Computed values

1. Ba2Ti2Nb3O9 (space group P4/mmm): r2SCAN mean atomic volume 13.0 Å3/atom
2. Rb2PdI4Br2 (space group I4/mmm): HSEsol calculated E_g (direct) 0.56 eV, crystal density 4.83 g/cc, signed distance to the hull of all other phases (positive above) 47 meV atom⁻¹
3. KNiCl3 (space group P6_3/mmc): r2SCAN+U mean atomic volume 24.1 Å3/atom [experimental value: KNiCl3 (P63cm): volume = 23.80 Å³/atom (diffraction)]
4. CsCo2Se2 (space group I4/mmm): r2SCAN mean atomic volume 23.4 Å3/atom
5. AlTaO4 (space group F-43m): r2SCAN magnetic moment per atom 0.00 μ_B/atom
6. Mn2CuH5 (space group Imm2): r2SCAN crystal density 5.47 g/cc, signed distance to the hull of all other phases (positive above) 97 meV atom⁻¹, energy of cohesion 2.70 eV/atom, DOS at E_F 0.17 per eV per atom
7. TiNbBe2 (space group Fm-3m): PBE crystal density 5.06 g/cc, signed distance to the hull of all other phases (positive above) 129 meV atom⁻¹, energy of cohesion 4.96 eV/atom, DOS at E_F 1.08 per eV per atom
8. Cs4CuCl5 (space group P-4m2): r2SCAN+rVV10 crystal density 4.17 g/cc, energy of cohesion 3.37 eV/atom
9. ThRhC (space group P42/mmc): r2SCAN mean atomic volume 18.1 Å3/atom
10. MgMnCl4 (space group Fdd2), transition: Néel: r2SCAN+U fit to orders, Monte Carlo antiferromagnetic ordering temperature T_N by total-energy mapping 29 K
11. MgTiB2H2 (space group R3m): PBE modulus of rigidity 107 GPa, Young's modulus 258 GPa
12. Ba9Pd (space group Immm): r2SCAN mean atomic volume 59.5 Å3/atom